First-principles data

compound, symmetry, case, functional, remark, result, experiment
wurtzite AlP, P63mc, -, HSE06 hybrid DFT, -, calculated smallest direct gap 3.230 eV, "AlP (zincblende, F-43m): smallest direct gap = 3.63 eV (4 K, optical)"
Li2FeTe2, P-4m2, +1% biaxial strain in the (001) plane, DFT-LDA, not the ground state, calculated band gap 0.00 eV, -
ordered AlAs0.25Sb0.75, #65, at p = 4 GPa, DFT (PBEsol), -, density of states within about 0.2 eV of the Fermi level 0.439 states/eV per atom, -
ScBr2, #225, -, r2SCAN meta-GGA, -, volume 26.1 Å³/atom, -
MgSiO3, C2/m, +1.5% biaxial strain in the (001) plane, DFT (PBEsol), -, electron effective mass 0.42 m_e, -
Pb2ZrSnO6, P4mm, -, MACE-MPA-0 (machine-learned potential), -, volume 14.8 Å³/atom, -
ordered Sn0.5Si0.5C, #156, -, r2SCAN meta-GGA, -, volume 13.1 Å³/atom, -
GaNiBO4, #62, -, r2SCAN meta-GGA, -, largest spin moment on one atom 1.690 μB, -
WTaCN, #25, +3% [001] uniaxial strain, PBE+SOC, -, density of states within about 0.2 eV of the Fermi level 0.102 states/eV per atom, -
AgW, #51, -, DFT-LDA, -, formation energy 0.62 eV/atom, -
ReRu, P3m1, -3% biaxial strain in the (0001) plane, WC, -, density of states within about 0.2 eV of the Fermi level 0.747 states/eV per atom, -
ordered Ba0.5Ca0.5TiO3, #123, "ε = +2.25% along [100], all other strain components zero", rigid-ion Morse (force field), -, "energy relative to the unstrained cell 4.385 meV/atom; uniaxial stress, positive in tension 4.965 GPa", -
Ba2AsSbS6, #225, -, DFT-LDA, -, formation energy -0.98 eV/atom, -
AgRbO, #139, -1% equibiaxial strain in (100), PET-OMat-S (machine-learned potential), -, volume 25.2 Å³/atom, unstrained AgRbO (I4/mmm): volume = 23.74 Å³/atom (diffraction)
ordered Mg0.25Cd0.5Hg0.25Te, #8, "ε = +2.4% along [001], all other strain components zero", WC, -, "hole mass (harmonic mean over directions) 0.158 m_e; energy relative to the unstrained cell 3.558 meV/atom; uniaxial stress, positive in tension 1.364 GPa", -
NbSi3C2Ge2, #156, lattice fixed to that of PbSi3C2Ge2, DFT-LDA, -, density of states within about 0.4 eV of the Fermi level 0.432 states/eV per atom, -
TiPdSi2, P21/m, -, PET-OMAD-S (machine-learned potential), doubtful: it relaxed to a cell whose proportions differ from the given one's by over 8%, volume 14.6 Å³/atom, -
Ga4NAs3, Cmmm, -, r2SCAN meta-GGA, -, density of states within about 0.2 eV of the Fermi level 0.419 states/eV per atom, -
OsCa2H6, #225, +1% equibiaxial strain in (110), DFT (PBEsol), -, "energy relative to the unstrained cell 0.442 meV/atom; mean in-plane stress, positive in tension 1.317 GPa", -
ZrHf2Se6, #164, +1.6% equibiaxial strain in (0001), PBE+D3(BJ), -, "energy relative to the unstrained cell 5.035 meV/atom; mean in-plane stress, positive in tension 2.077 GPa", -
rock-salt AgBr, Fm-3m, -, GW (G0W0 from PBE), -, calculated smallest direct gap 3.901 eV, "AgBr (phase not stated): smallest direct gap = 4.44 eV (4.2 K, exciton peak plus binding energy, optical absorption)"
ordered ZnS0.8Se0.2, #160, +1% [1-100] uniaxial strain, DFT (PBEsol), -, calculated band gap 1.52 eV, -
ordered Sn0.5Ge0.5, #216, -, DFT (PBEsol), -, bulk modulus 53 GPa, -
NbLi4O4, #87, +3% equibiaxial strain in (001), DFT (PBEsol), -, lattice constant a 7.863 Å; lattice constant c 3.185 Å; density 3.115 g/cm³; mean distance to the nearest neighbour 1.949 Å; shortest distance from O to its first shell of neighbours 1.945 Å; longest distance from O to its first shell of neighbours 2.058 Å, -